Calculated properties

We ran vdW-DF3-opt1 on Hf₂TaS₅Te (P3m1, #156) and found that its cell volume per atom is 22 Å3/atom. We ran MACE-MPA-0 (machine-learned potential) on YPd5Al4 (P4/mmm) (-0.75% uniaxial strain along [100]) and found that its cell volume per atom is 16 Å3/atom. When Co2NiIr2Al5 (P-1) (C2/m order) is calculated with r²SCAN, the cell volume per atom is 12 Å3/atom. When MgErIr₄ (F4̄3m, #216) is calculated with r²SCAN, the cell volume per atom is 17 Å3/atom. When Ir₂Si (P6̄2m, #189) is calculated with r²SCAN, the cell volume per atom is 14 Å3/atom. We ran GGA-PBEsol on Ti₃Si₅C₈ (P3m1, #156) (+1% isotropic strain within the (112̄0) plane) and found that its cell volume per atom is 11 Å3/atom. We ran GGA-PBEsol on InO (P41212) and found that its cell volume per atom is 22 Å3/atom. We ran r²SCAN on cubic perovskite PbVO₃ and found that its cell volume per atom is 12 Å3/atom. When PbVO3 (P4mm) is measured, the volume is 13.53 Å³/atom (300 K, diffraction). When WRe₂S₂Se₄ (Cm, #8) is calculated with r2SCAN+D3(BJ), the cell volume per atom is 20 Å3/atom. We ran GGA-PBEsol on SnSiO4 (P312) (+3% biaxial strain in the (0001) plane) and found that its cell volume per atom is 20 Å3/atom. We ran PET-OMat-S+D3(BJ) (machine-learned potential) on K₂Sb₂TeSe₃ (P1, #1) and found that its cell volume per atom is 33 Å3/atom. When Zn₇HgSe₇Te (P3m1, #156) (uniaxially strained by -1% along [0001]) is calculated with r²SCAN, the cell volume per atom is 24 Å3/atom. We ran GGA-PBEsol on Zr₃NbIn₂C₂ (P3m1, #156) and found that its cell volume per atom is 17 Å3/atom. When Ti2Co3NiAl10 (Amm2) (-0.8% uniaxial strain along [010]) is calculated with r²SCAN, the cell volume per atom is 13 Å3/atom. We ran MS1 on MnAl₂Ge (Cmcm, #63) (FM state) (remark: doubtful) and found that its cell volume per atom is 15 Å3/atom. We ran PET-OMat-S (machine-learned potential) on Cr₆PdGa (Pm3̄, #200) and found that its cell volume per atom is 12 Å3/atom.